First-principles data

At the DFT-HSE06 level, the tungsten vanadium molybdenum oxide WV2MoO10 in P-4 shows a net spin moment of 0.14 μ_B/atom.

According to GFN1-xTB (tight binding), a 2D form of NbSSe has a mean density of states in a window of roughly ±0.2 eV centred on EF of 1.533 states/eV per atom.

According to PET-OMat-S+D3(BJ) (machine-learned potential), ZnSnO2 in P4mm (at 2 GPa) has a volume per atom of 15.3 Å3/atom.

According to PBEsol0, zinc-blende Si0.5Sn0.5 has a calculated direct gap Eg,dir of 2.249 eV.

At the DFT-PBEsol level, ordered Mg0.5Hg0.5Te in R3m shows a volume per atom of 34.0 Å3/atom.

At the DFT-HSE06 level, ordered Zr0.5Ti0.5O2 in P-4m2 shows a calculated VBM–CBM gap of 3.93 eV. When Zr0.5Ti0.5O2 (alloy, Pbcn) is measured, the band gap is 3.65 eV (diffuse reflectance at room temperature).

According to DFT (LDA), the cobalt nickel silicide CoNiSi4 in C2/m has a mean density of states in a window of roughly ±0.4 eV centred on EF of 0.186 states/eV per atom.

At the PBE+D3(BJ) level, MoTi3S7Se in P3m1 (+1.2% strain applied along the [11-20] axis) shows a strain energy per atom of 1.018 meV/atom and a uniaxial stress (tension positive) of 1.630 GPa.

At the DFT (LDA) level, GeSi7 in Amm2 shows a volume per atom of 19.8 Å3/atom.

At the rev-vdW-DF2 level, hexagonal BN (P = 1.5 GPa) shows a me* of 0.47 m_0.

At the DFT-PBE level, TiTaRu2 in Fm-3m (remark: doubtful) shows a mean density of states in a window of roughly ±0.2 eV centred on EF of 0.873 states/eV per atom.

At the DFT-r2SCAN level, Ga4N3Sb in P3m1 (at 1 GPa) shows a mean density of states in a window of roughly ±0.2 eV centred on EF of 0.128 states/eV per atom.